YSc2Al3N6 (P-3m1), P substituting for N (next to 6 Al), 1 in 24 by PBE0 → calculated max. energy gap near EF 1.250 eV, calculated HOMO-LUMO energy gap ΔEHL 1.250 eV
wurtzite MgSe (P63mc) by HSE06+SOC → calculated max. energy gap near EF 3.537 eV, calculated HOMO-LUMO energy gap ΔEHL 3.537 eV [expt.: MgSe (zinc blende, F-43m): band gap = 4.05 eV (300 K)]
BaBF₅ (Pmn2₁), point defect Al_B, site fraction 1/4 by evGW@r2SCAN → calculated max. energy gap near EF 12.15 eV, calculated HOMO-LUMO energy gap ΔEHL 12.15 eV
Hg2GeSe4 (I-4) by N12 → calculated max. energy gap near EF 0.488 eV, calculated HOMO-LUMO energy gap ΔEHL 0.488 eV [expt.: band gap = 1.17 eV (powder, UV-vis diffuse reflectance)]
TiLu₂MgO₆ (P2₁/c), point defect Bi_Ti, site fraction 1/4 by DFT (r2SCAN) → calculated max. energy gap near EF 2.010 eV, calculated HOMO-LUMO energy gap ΔEHL 0.500 eV
Ge₃Si₅ (I-42m) by hybrid DFT (HSE06) → calculated max. energy gap near EF 1.034 eV, calculated HOMO-LUMO energy gap ΔEHL 1.034 eV
IrBaNaH₆ (F-43m), point defect Ti_Ir, site fraction 1/4 by hybrid DFT (HSE06) (remark: doubtful: the cells may be in different spin or electronic states, so their differences needn't come from the stated change) → calculated max. energy gap near EF 2.121 eV, calculated HOMO-LUMO energy gap ΔEHL 2.121 eV
Tl₂TeS₃ (Pnma), point defect Zn_Tl, site fraction 1/8 by B1WC → calculated max. energy gap near EF 0.474 eV, calculated HOMO-LUMO energy gap ΔEHL 0.000 eV [expt.: undoped Tl2TeS3 (Pnma): smallest direct gap = 1.61 eV (UV/Vis/NIR absorption)]